DFT results

Experimentally, Cu3Sn (Cmcm) has a volume of 14.28 Å³/atom (293 K, diffraction). Calculations on Cu3Sn (Cmcm) with r²SCAN yield a volume of 14.0 Å³/atom.
With r2SCANh, we obtain for Be16Ge15SbAs32 (P-4) a volume of 19.8 Å³/atom.
Calculations on Ba3CuZn3 (Imm2) with r2SCAN+rVV10 yield a volume of 31.0 Å³/atom.
With r²SCAN, we obtain for BaGaH5 (Pmn21) a volume of 14.0 Å³/atom.